Calculated properties

At the PBEsol level, AlGaPSb (R3m) (+3% biaxial (10-10) strain at constant perpendicular cell length) shows a frequency of the lowest Γ-point optical mode (negative values denote imaginary frequencies) of 72.22 1/cm.
At the PBE+D3(BJ) level, InKAg2F6 (Fm-3m) shows a computed band-gap energy of 2.34 eV.
At the PBEsol+D3(BJ) level, Zn2SSe (P3m1) (+4.5% uniaxial strain along [11-20]) shows an E(ε) − E(0) of 8.251 meV/atom and a tension-positive uniaxial stress of 2.830 GPa.
At the GFN1-xTB (tight binding) level, WNbS2Se2 (P-6m2) shows a bulk modulus of 50 GPa.
According to PBE, beta-ZnPd (P4/mmm) (+2% strain applied along the [100] axis) has a DOS near E_F (about ±0.2 eV) of 0.261 states/eV per atom, a mean Fermi speed of 9.303 10⁵ m/s, an E(ε) − E(0) of 2.437 meV/atom and a tension-positive uniaxial stress of 2.232 GPa.
According to HSE06, manganese(II) chromite (F-43m) has a computed band-gap energy of 3.71 eV. Experimentally, MnCr2O4 (Fd-3m) has a band gap of 2.5 eV (single crystal, 10 K, optical conductivity onset from reflectivity).
According to PET-OMat-S (machine-learned potential), Heusler Co2FeSi has a VRH shear modulus G of 66.03 GPa, a Young's modulus (Voigt–Reuss–Hill average) of 177.1 GPa, a C11 of 221.0 GPa, a C12 of 167.7 GPa, a C44 of 119.1 GPa and a Poisson's ratio (Hill) of 0.341.
At the MS2 level, Cu3Ir3V2 (P-4m2) shows a magnetization M of 0.27 Bohr magnetons per atom.
At the PET-OMat-S (machine-learned potential) level, Al5GaP2Sb4 (Cm) (+3% strain applied along the [010] axis) shows a volume of 27.2 A^3/atom.
At the PBEsol level, 4H-carborundum (+0.8% strain applied along the [1-100] axis) shows a frequency of the lowest Γ-point optical mode (negative values denote imaginary frequencies) of 187.7 1/cm and a direction-averaged optical dielectric constant of 7.209. Experimentally, unstrained SiC (4H, P63mc) has an electronic permittivity of 6.78 (along c).
According to PET-OMAD-S (machine-learned potential), fcc scandium has a bulk modulus of 49 GPa. Measurements on Sc (hexagonal, P63/mmc) find a bulk modulus of 56.6 GPa.
At the PBEsol level, CuRhCo6Ta4 (Cm) (at 4.5 GPa) shows a magnetization M of 0.17 Bohr magnetons per atom.
At the LAK level, Sn3HfSe8 (Pm-3m) shows a DOS near E_F (about ±0.4 eV) of 0.726 states/eV per atom.
According to PBEsol, CuO (P42/mmc) (+1.2% uniaxial strain along [001]) has a computed band-gap energy of 0.00 eV.
According to LAK, W3LiS6 (P-3m1) has a DOS near E_F (about ±0.2 eV) of 0.453 states/eV per atom.
According to PBE, RhPt2Pd2Au3 (P2/m) (-1% biaxial strain in the (001) plane) (remark: doubtful: the k-mesh, or the interpolation on it, may be too coarse) has a spin polarization P close to the Fermi level of -6.48 % and a highest spin moment of any atom of 0.421 μB.
According to PBEsol, Ga2PAs (P3m1) has a computed E_g^dir of 0.938 eV. In experiments on GaP0.5As0.5 (alloy, F-43m), the smallest direct gap is 2.04 eV (polycrystal, 1e+17 carriers per cm³, 300 K, electroreflectance).
According to PET-MAD-S 1.6+D3(BJ) (machine-learned potential), Al3PAs2 (P3m1) has a frequency of the lowest Γ-point optical mode (negative values denote imaginary frequencies) of 67.94 1/cm.
According to HSE06@PBE, a sheet of MoSe2 has a computed band-gap energy of 1.92 eV.
At the PBE level, tausonite (strontium titanium trioxide) ((111) biaxial strain, ε = -4.5%) shows an electron effective mass m* of 0.51 m0. When SrTiO3 (Pm-3m) is measured, the electron mass is 1.8 mₑ (roughly, a density-of-states mass, at light doping, below 9 K, from the electronic specific heat, on Nb-doped single crystals).
At the LDA level, a two-dimensional structure of tantalum disulphide (+3% equibiaxial in-plane strain) shows a work function Φ of 5.27 eV.
At the PBE+D3(BJ) level, GaInPAs (P3m1) (remark: doubtful: the gap is so narrow that the bands may be crossed or inverted) shows a computed E_g^dir of 0.067 eV.
At the PBE level, CO2 (P42/mnm) (remark: doubtful: it includes the strain energy of another functional's geometry) shows a formation enthalpy of 0.16 eV/atom.
At the PBE level, a sheet of MoO3 (-1.5% biaxial strain in its plane) shows a hole effective mass (harmonic mean over directions) of 1.229 m0, an E(ε) − E(0) of 4.256 meV/atom and a mean in-plane stress (σ_xx + σ_yy)/2 (negative in compression) of -2.258 N/m.